DFT results

At the DFT-PBE level, the (010) facet of Al3Ga3As4Sb2 (space group Cm, monoclinic) (12.5 Å thick film) shows an E_vac − E_VBM of 4.70 eV.
At the DFT-HSE06 level, a two-dimensional crystal of InTe (indium monotelluride) (space group P6_3/mmc, hexagonal) (2 monolayers) shows a calculated minimum direct energy gap of 1.730 eV. When InTe (P63/mmc) is measured, the band gap is 2.1 eV (film, 1 layer, scanning tunnelling spectroscopy).
At the LAK level, Ge on the Al site in C15 CaAl2 (space group Fd-3m, cubic) (substituted fraction x = 1/16) (remark: doubtful: it includes the strain energy of another functional's geometry) shows a substitutional energy of -0.06 eV.
At the DFT-PBEsol level, TiSnSi2O8 (space group P3m1, trigonal) shows an E_form of -2.50 eV atom⁻¹.
According to r²SCAN+rVV10, InZnSiN3 (space group Cc, monoclinic) (remark: doubtful: it includes the strain energy of another functional's geometry) has an E_form of -0.73 eV atom⁻¹.
According to DFT-PBEsol, the (11-20) surface of SrInAl2Sb (space group P3m1) (6.8 Å film) has a work function Φ of 3.68 eV.
According to r²SCAN+D3(BJ), TiBr4 (space group C2/c) has a directionally averaged hole effective mass (harmonic mean) of 0.995 m_e.
At the DFT-r2SCAN level, the (10-10) facet of NiAs-type nickel bismuthide (space group P6_3/mmc, hexagonal) (14.2 Å thick film) (remark: doubtful: it includes the strain energy of another functional's geometry) shows a γ_surf of 0.73 J m-2.
According to PBE+D3(BJ), the (001) facet of Mg2ZnO3 (space group Immm, orthorhombic) (9.1 Å thick film) (remark: doubtful: it includes the strain energy of another functional's geometry) has a γ_surf of 2.48 J m-2.
At the DFT-r2SCAN level, the (11-20) facet of Al2AsSb (space group R3m, rhombohedral) (6.3 Å thick film) shows a calculated minimum direct energy gap of 0.393 eV.
At the PBE+D3(BJ) level, a sheet of TiS2 (space group P-3m1) (1 layer) shows a work function Φ of 5.72 eV.
According to DFT (LDA), a sheet of Ta3Cl8 has a work function Φ of 4.33 eV.
At the EAM (force field) level, the (101) surface of γ-TiCu (space group P4/nmm) (8.3 Å film) shows a γ_surf of 1.64 J m-2.
At the DFT-PBE level, B3C6P2N (space group P1, triclinic) (remark: doubtful: it includes the strain energy of another functional's geometry) shows a mixing energy relative to BC2N and BC2P in the Pmm2 structure of 103.3 meV atom⁻¹.
According to DFT-PBE, the (11-20) facet of Ga2Al2C3 (space group R-3m, rhombohedral) (8.4 Å thick film) has a mean nearest-neighbor separation of 1.982 angstrom, a film thickness measured between the outermost atomic centers of 6.963 angstrom and a shortest interatomic distance d_min of 1.952 angstrom.
According to r²SCAN+rVV10, a neutral Ge vacancy (site 4 of 4) in GeSi3 (space group P3m1) (48-atom cell, Si-rich) (remark: doubtful: it includes the strain energy of another functional's geometry) has a formation enthalpy of 3.92 eV.